Simulation summary

Calculations on Pt2SiSn [Fdd2, orthorhombic] (same cell size and shape as Pt2GeSn) with optB88-vdW yield a density of states within about 0.4 eV of the Fermi level of 0.400 states/eV per atom. Calculations on PtIrSi2 [Pmc2_1, orthorhombic] with vdW-DF-C09 yield a density of states within about 0.2 eV of the Fermi level of 0.158 states/eV per atom. Calculations on SnCd2STeSe [Cmcm, orthorhombic] (same cell size and shape as Pb2SnSTeSe) with r²SCAN yield a calculated band gap of 0.00 eV. Calculations on Mo5Ge3 [I4/mcm, tetragonal] (at 4 gigapascals) with MS-B86bl yield a calculated band gap of 0.00 eV. As measured, Mo5Ge3 (I4/mcm) at ambient pressure has a band gap of 0 eV (metallic, no gap). Calculations on Mo4Ti3 [I4/mmm, tetragonal] with MACE-MPA-0 (machine-learned potential) (remark: without LO-TO splitting) yield a top optical phonon of 241 cm-1. Calculations on Sn2CaTe3 [P-3m1, trigonal] (+1% (0001) biaxial strain) with HSE yield a calculated band gap of 0.95 eV. Calculations on Sn5RhU [P4/mmm, tetragonal] with HSE yield a net moment of 0.40 μB/atom. With EAM (force field), we obtain for NiPt5Fe4 [P4/mmm, tetragonal] a shear modulus (Hill average) of 56.85 GPa, a Young's modulus (Hill average) of 156.6 GPa, an elastic constant C11 of 315.5 GPa, an elastic constant C12 of 145.3 GPa, an elastic constant C13 of 194.5 GPa and an elastic constant C33 of 228.4 GPa. With TM, we obtain for Bi2Ge2O7 [Fd-3m, cubic] a calculated smallest direct gap of 3.132 eV. Calculations on Sn4Ge7C5 [Pm, monoclinic] with HSE (remark: doubtful: it includes the strain energy of another functional's geometry) yield an energy of formation of 0.62 eV/atom. Calculations on YSb2O4Cl [P4/mmm, tetragonal] with GGA-PBEsol yield an elastic constant C13 of 35.59 GPa, an elastic constant C33 of 103.7 GPa, an elastic constant C44 of 27.83 GPa, a Poisson's ratio (Hill average) of 0.270, a longitudinal speed of sound in a polycrystal of 5.027 km/s and a transverse speed of sound in a polycrystal of 2.821 km/s. Calculations on WTa3B3 [R3m, rhombohedral] with GGA-PBEsol yield a density of states within about 0.2 eV of the Fermi level of 0.434 states/eV per atom. Calculations on CeK3As2S8 [P2_1/c, monoclinic] (same cell size and shape as K3CeP2S8) with r²SCAN yield a net moment of 0.07 μB/atom. Calculations on TaCuGa2 [P4/mmm] with GGA-PBEsol yield a lowest optical phonon at the zone centre (negative if imaginary) of 115.1 cm⁻¹. Calculations on AgAu2Pb [Cmc21] with HISS+SOC yield a volume of 20.6 Å³/atom. With TM, we obtain for HfCdF6 [R-3, rhombohedral] (remark: doubtful: it includes the strain energy of another functional's geometry) an energy of formation of -3.23 eV/atom. With r²SCAN, we obtain for In2PdNi2 [P3m1, trigonal] a density of 9.196 g/cm³, a mean distance to the nearest neighbour of 2.542 Å, a lattice constant a of 4.250 Å, a lattice constant c of 5.233 Å and a mean distance from the Pd site to its 11 nearest neighbours of 2.784 Å. With PET-MAD-S 1.6 (machine-learned potential), we obtain for NiTe2 [Pa-3, cubic] a volume of 21.9 Å³/atom. When NiTe2 (P-3m1) is measured, the volume is 22.94 Å³/atom (diffraction). Calculations on SnGeSe2 [P4/mmm, tetragonal] with SCAN yield a volume of 24.7 Å³/atom. With r²SCAN, we obtain for Ni3Ir8 [C2/m, monoclinic] (uniaxial [001] strain of +1.5%) a lattice constant a of 8.430 Å, a lattice constant b of 3.717 Å, a lattice constant c of 9.766 Å, a density of 19.26 g/cm³, a mean distance to the nearest neighbour of 2.644 Å and a shortest distance from Ni to its first shell of neighbours of 2.641 Å. Calculations on Bi2Cu4AuNi5 [Cm, monoclinic] with HSE yield a volume of 13.8 Å³/atom. Calculations on MoTa3N2 [P3m1, trigonal] with HISS+SOC yield a density of states within about 0.2 eV of the Fermi level of 0.422 states/eV per atom. With DFT-LDA, we obtain for TaMoTiC3 [P3m1, trigonal] (at 12 gigapascals) a density of states within about 0.2 eV of the Fermi level of 0.385 states/eV per atom. With GGA-PBEsol, we obtain for Ca2MnO3 [Immm] (+2.4% uniaxial strain along [010]) a mean electron mass of 1.31 m_e.